Calculated properties

compound  space group  case  theory  result  experiment
VMgO$_3$  Cmcm, No. 63  -  r2SCAN  B$_0$ 120 GPa  -
SiO$_2$  I$\bar{4}$2d, No. 122  -  PBE  cell volume per atom 11.4 Å3/atom  SiO2 (P3221): volume 12.58 Å³/atom (298 K, diffraction)
SnRbAs  P6$_3$mc, No. 186  -  r2SCAN+rVV10  crystallographic density D$_x$ 4.68 g/cc; energy relative to competing phases -26 meV per atom; E$_{coh}$ 2.94 eV per atom  -
TlInP2Se6  P-1  -  r2SCAN+rVV10  crystallographic density D$_x$ 5.33 g/cc; energy relative to competing phases -8 meV per atom; E$_{coh}$ 3.20 eV per atom  -
TiVO3  R3c  -  r2SCAN+U+rVV10  total magnetic moment per atom 0.00 Bohr magnetons per atom  -
PtMnLiSi  F$\bar{4}$3m, No. 216  -  r2SCAN  maximum atomic magnetic moment μ$_{max}$ 3.87 μ_B; saturation magnetisation μ_0M_s 0.87 T; abs((N_↑ − N_↓)/(N_↑ + N_↓)) at E$_F$ 100 %; energy by which FM order is favored over the best competing order 64 meV per magnetic atom  -
MoNiN$_2$  P6$_3$/mmc, No. 194  -  r2SCAN  formation energy from the elements -0.27 eV per atom  -
PrOI  P4/nmm  -  rev-vdW-DF2  crystallographic density D$_x$ 6.09 g/cc; energy relative to competing phases -146 meV per atom  -
GaAgSe$_2$  P$\bar{4}$m2, No. 115  -  HSE06  computed E$_{gap}$ 0.95 eV  GaAgSe2 (I-42d): band gap 1.83 eV (polycrystal, 10 K, photoluminescence)
Fe$_2$NaF$_6$  P1, No. 1  -  r2SCAN+U  computed minimum vertical gap between the valence and conduction bands 2.89 eV  -
LaCa$_4$SbAs$_2$  I4/mcm, No. 140  -  PBE  crystallographic density D$_x$ 4.05 g/cc; E$_{coh}$ 3.61 eV per atom; density of states at the Fermi energy 0.55 per eV per atom  -
NiPaP  P6$_3$/mmc, No. 194  wavelength: 633, thickness: 10  r2SCAN, from the optical spectrum  ħω_p (Drude) 1.40 eV  -